First-principles data

Q: What does DFT-PBE give for monoclinic SnSi11 (Cm, #8)?
A: The atomic volume is 22 Å³ per atom.

Q: What does PBE+U give for Ni2TlF6 (P42/mnm)?
A: The atomic volume is 14 Å³ per atom.

Q: What does DFT-PBE give for tetragonal GeSnO3 (I4/m, #87) (at 0.5 GPa)?
A: The atomic volume is 17 Å³ per atom.

Q: What does PET-OMat-S (machine-learned potential) give for rhombohedral ordered LiTa0.5Nb0.5O3 (R3, #146)?
A: The atomic volume is 11 Å³ per atom.

Task: estimate the DFT-PBEsol result for rhombohedral NbBSi2 (R3m, #160) (-1.5% biaxial strain in the (0001) plane).
Answer: atomic volume 13 Å³ per atom

Q: What does DFT-PBEsol give for monoclinic GeBiSbTe4 (C2/m, #12) (-1% biaxial strain in the (010) plane)?
A: The atomic volume is 29 Å³ per atom.

Q: What does DFT-PBE give for trigonal ordered Ge0.5Si0.5O2 (P-3m1, #164) (at 4 GPa)?
A: The atomic volume is 19 Å³ per atom.

Task: estimate the DFT-r2SCAN result for orthorhombic RhIr (Pmmm, #47) (-1.5% uniaxial strain along [001]).
Answer: atomic volume 14 Å³ per atom

Q: What does DFT-PBEsol give for Sr2ScTaO6 (C2/c) (+1% biaxial strain in the (001) plane)?
A: The atomic volume is 13 Å³ per atom.

Q: What does rigid-ion Morse (force field) give for GeSi3O8 (Cmmm) (+3% biaxial strain in the (010) plane)?
A: The atomic volume is 9 Å³ per atom.

Task: estimate the SevenNet-0 (machine-learned potential) result for Mn2STe (P21/m) (-2.4% uniaxial strain along [001]).
Answer: atomic volume 20 Å³ per atom

Task: estimate the PET-OMat-S (machine-learned potential) result for Ti2CN (R-3m).
Answer: atomic volume 10 Å³ per atom

Task: estimate the PET-OMat-S (machine-learned potential) result for trigonal Al2GaP3 (P3m1, #156).
Answer: atomic volume 21 Å³ per atom

Task: estimate the DFT (LDA) result for cubic GaBi (gallium bismide) (Pm-3m, #221).
Answer: atomic volume 24 Å³ per atom

Q: What does DFT-PBE give for hexagonal ordered Si0.5Ge0.5 (P-6m2, #187) (-1.6% biaxial strain in the (0001) plane)?
A: The atomic volume is 21 Å³ per atom.

Experimentally, PbTiO3 (P4mm) has a volume of 12.66 Å³/atom (90 K, diffraction).
Q: What does r2SCAN+rVV10 give for cubic PbTiO3 (Pm-3m)?
A: The atomic volume is 12 Å³ per atom.